DFT results

Crystal; Space group; Case; Functional; Remark; Result; lab value
W3Ti2Ta; Amm2, orthorhombic; -; PBEsol; -; "density of electronic states g(E) within roughly 0.2 eV on either side of the Fermi level 1.240 states/eV per atom; Hill-averaged shear modulus GH 69.52 GPa; VRH Young's modulus 188.6 GPa; bulk resistivity × MFP, directional mean 6.308 10⁻¹⁶ Ω m²; ν_VRH 0.356; polycrystalline longitudinal sound velocity 4.661 km s⁻¹"; -
Al3P2As; P-4m2, tetragonal; -; PBEsol; -; directionally averaged long-wavelength refractive index 2.947; -
PtCoGe2Si2; R-3m, rhombohedral; on the lattice of CoNiGe2Si2; r²SCAN; -; bulk resistivity at room temperature 12.8 μΩ·cm; -
Ga2ZnMgSr; I-4m2, tetragonal; +1.5% biaxial strain in the (110) plane; r²SCAN; -; "a-axis lattice constant 4.413 angstrom; lattice parameter c 11.48 angstrom; ρ 4.706 g/cm^3; average nearest-neighbor distance 2.782 angstrom; distance from magnesium to the closest atom in its first coordination shell 2.718 angstrom; longest center-to-vertex distance in the Mg coordination polyhedron 2.718 angstrom"; -
silica; C2221, orthorhombic; +4.5% uniaxial strain along [001]; PBEsol0; doubtful: the cell's symmetry or starting geometry may have kept it from a lower structure; calculated min. direct gap 8.164 eV; unstrained SiO2 (P42/mnm): optical gap 8.75 eV (single crystal, 290 K, optical absorption threshold)
BeMgGe2As3P; P1, triclinic; -; DD-RSH-CAM; -; calculated band gap 1.33 eV; -
pyrite platinum pernitride; -; +0.75% uniaxial strain along [001]; MACE-MPA-0 (machine-learned potential); -; "strain energy Es 0.725 meV per atom; σ (uniaxial, tension positive) 3.149 GPa"; -
KNa2At3; P-3m1, trigonal; -; r2SCAN+SOC; -; cell volume per atom 40.8 Å³ per atom; -